DFT results

DFT-r2SCAN predicts that Ti₂NbN₃ (Immm) has an atomic volume of 9.9 Å3/atom.
DFT-PBE predicts that NbMoCr2Al2C2 (P3m1) has a N(E) within ~0.2 eV of EF of 0.595 states/eV per atom.
PET-OMat-S (machine-learned potential) gives KInP₂S₇ (C2) (under biaxial strain of -1.5% in the (001) plane) an atomic volume of 26.4 Å3/atom. As measured, unstrained KInP2S7 (C2) has a volume of 24.74 Å³/atom (diffraction).
DFT-PBEsol gives ordered Mg₀.₅Zn₀.₅SnO₃ (R3) (fixed CdZnSn₂O₆ cell) (remark: doubtful) a mh* (harmonic average over directions) of 2.998 mₑ.
DFT-PBEsol gives AgZn (R-3m) an atomic volume of 15.4 Å3/atom. Measurements on AgZn (Pm-3m) find a volume of 15.72 Å³/atom (diffraction).
DFT-PBE gives half-Heusler TaFeSb a mh* (harmonic average over directions) of 0.954 mₑ, a Voigt–Reuss–Hill shear modulus of 89.04 GPa, a Young's modulus (Voigt–Reuss–Hill average) of 228.4 GPa, an elastic constant C11 of 326.2 GPa and an elastic constant C12 of 99.61 GPa.
DFT-r2SCAN gives InBr (Cmcm) (at p = 4.5 GPa) a m.p. of 600.1 K. Measurements on InBr (Cmcm) at ambient pressure find a melting point of 563 K.
PET-OMAD-S+D3(BJ) (machine-learned potential) gives AgTaO₃ (R-3c) an atomic volume of 11.7 Å3/atom. Experiment gives AgTaO3 (R3c) a volume of 12.10 Å³/atom (diffraction).
rigid-ion Morse (force field) gives ordered Mg₀.₂₅Zn₀.₇₅O (P3m1) (under biaxial strain of +2% in the (0001) plane) a total energy per atom referenced to zero strain of 4.270 meV/atom and an average in-plane normal stress (+ tensile, − compressive) of 2.647 GPa.
DFT-PBE gives ordered In₀.₅Al₀.₅N (R3m) (uniaxial strain ∥ [0001]: +1.6%, transverse dimensions constant) a computed energy gap of 0.38 eV. Experimentally, In0.5Al0.5N (alloy, wurtzite, P63mc) has an optical gap of 2.56 eV (film, sputtered on sapphire, degenerate n-type 10^20-10^21 cm-3, Burstein-Moss shifted).
SevenNet-l3i5 (machine-learned potential) predicts that ZrMoNi₆ (Pmm2) has an atomic volume of 12.5 Å3/atom.
DFT-PBE gives Hf₂ZrNb₂N₅ (I4mm) (under biaxial strain of +0.8% in the (100) plane) a N(E) within ~0.2 eV of EF of 0.358 states/eV per atom and an average in-plane normal stress (+ tensile, − compressive) of 4.066 GPa.
PET-MAD-S 1.6+D3(BJ) (machine-learned potential) gives CdAs₂O₆ (P-31m) (under biaxial strain of +0.75% in the (0001) plane) a total energy per atom referenced to zero strain of 1.656 meV/atom and an average in-plane normal stress (+ tensile, − compressive) of 3.192 GPa.
PET-OMat-S (machine-learned potential) gives Ta₂NbP₃ (P3m1) (remark: doubtful: it relaxed to a cell whose proportions differ from the given one's by over 8%) an atomic volume of 19.2 Å3/atom.
DFT-PBE predicts that RuB2 (Pmmn) has an atomic volume of 9.0 Å3/atom. As measured, it has a volume of 8.97 Å³/atom (diffraction).
DFT (LDA) predicts that Nb₂Cu₃Ag (R-3m) has a heat of formation of 0.25 eV atom⁻¹.
MACE-MPA-0 (machine-learned potential) predicts that Zr₂TiN₃ (P-3m1) has an elastic constant C44 of 144.0 GPa, a ν_VRH of 0.283, a polycrystalline longitudinal sound velocity of 8.056 km/s, a polycrystalline transverse sound velocity of 4.435 km/s and a Debye temperature from elastic constants of 654.6 K.
DFT-PBEsol gives ordered ZnS₀.₁Se₀.₈Te₀.₁ (Cm) (under biaxial strain of -3% in the (001) plane) an electron effective mass of 0.10 mₑ.
PBEsol+SOC gives rock-salt MgSe a mh* (harmonic average over directions) of 0.330 mₑ.
GFN1-xTB (tight binding) gives WMoS2Se2 (P3m1) (+1.5% biaxial strain in the (0001) plane) an electron effective mass of 0.88 mₑ.
DFT-r2SCAN predicts that NbRh (Pmma) has an atomic volume of 15.7 Å3/atom. In experiments on it, the volume is 15.25 Å³/atom (diffraction).
DFT-PBEsol predicts that MgHg₂BeS₄ (P3m1) (remark: doubtful: the gap is so narrow that the bands may be inverted) has a mh* (harmonic average over directions) of 0.273 mₑ.
PET-OMAD-S (machine-learned potential) gives ZnSnCSe (I2₁2₁2₁) (-0.75% [010] uniaxial strain) an atomic volume of 19.1 Å3/atom.
DFT-PBE gives ordered HfS₁.₂₅Se₀.₂₅Te₀.₅ (P3m1) (fixed Mo₄S₅SeTe₂ cell) a computed energy gap of 0.00 eV.